Calculated properties

| crystal | space group | system | functional | remark | result | measured |
|---|---|---|---|---|---|---|
| Na3Ca3AlSb4 | P63mc | (10-10) surface | r2SCAN+rVV10 | - | semilocal electron affinity 2.04 eV; semilocal ionisation energy 2.64 eV | - |
| α-GaPO₄ | P3₁21, #152 | - | DD-RSH-CAM | - | calculated band gap by DD-RSH-CAM 9.58 eV | band gap = 7.1 eV |
| Sc₃Mg₃In₂ | R3m, #160 | - | r2SCAN+rVV10 | - | shear modulus 30 GPa; Young's modulus 78 GPa | - |
| Ca₄MnO₅ | C2/m, #12 | ion: O, by: vacancy, directions: 3 | a search for hops corrected in HSE06 (with a learned potential, which alone relaxed some or all structures) | here with no correction for the supercell's size | migration barrier for O by vacancies in all three directions, by HSE06 2.12 eV | - |
| V₅C₂ | C2/m, #12 | - | DFT-r2SCAN | - | volume 11.3 Å³/atom | - |
| Pb₆GeO₈ (1 1 0) surface | F4̄3m, #216 | - | r2SCAN+rVV10 | - | semilocal electron affinity 2.86 eV; semilocal ionisation energy 5.41 eV | - |
| SrIn6 | P4/nbm | - | r2SCAN+rVV10 | - | volume 27.7 Å³/atom | - |
| Ta₄N₅ (0 0 1) surface | I4/m, #87 | - | RPBE | - | adsorption energy of H by RPBE -0.11 eV | - |
| MgZr6N | P-1 | - | DFT-r2SCAN | - | formation energy -0.43 eV/atom | - |
| Nd₂Co₂Al | Immm, #71 | - | DFT-r2SCAN | - | shear modulus 24 GPa; Young's modulus 66 GPa | - |
| BaRhBi₂ | Cmcm, #63 | - | r2SCAN+rVV10 | - | elongation of the equilibrium shape 1.04; flatness of the equilibrium shape 1.01; share of the equilibrium shape on its main form of face 37 %; mean surface energy of the equilibrium shape 0.74 J/m²; formation energy of a 5 nm particle -0.504 eV per atom; sphericity of the equilibrium shape 0.96 | - |
| Ag₂InBSe₄ | I4̄, #82 | cobalt interstitial defect | the study of a defect (r2SCAN, against HSE06's band edges) | - | defect's formation energy in mid-gap, under the growth that favours it 2.20 eV; interstitial's formation energy in mid-gap, from its element 1.41 eV | - |
| ordered Mg₀.₇₅Zn₀.₂₅Se (1 1 0) surface | P4̄3m, #215 | - | band alignment in G0W0 (on r2SCAN's bands) | - | ionisation energy by G0W0 7.64 eV; electron affinity by G0W0 at the most stable face 3.60 eV | - |
| monoclinic RbTaO3 | C2/m | (001) surface | the study of adsorption in HSE06 (starting from r2SCAN's structures) | at this coverage | adsorption energy of H by HSE06 1.19 eV | - |
| MgZnSnO₄ | P4₃22, #95 | - | an optimally tuned hybrid (PBE-based) | - | tuned share of exact exchange at short range 29.0 %; spread of the Wannier function that it's tuned on 0.92 Å² | - |
| Mg₁₄ZrCd | P6̄m2, #187 | - | DFT-r2SCAN | - | bulk modulus 44 GPa | - |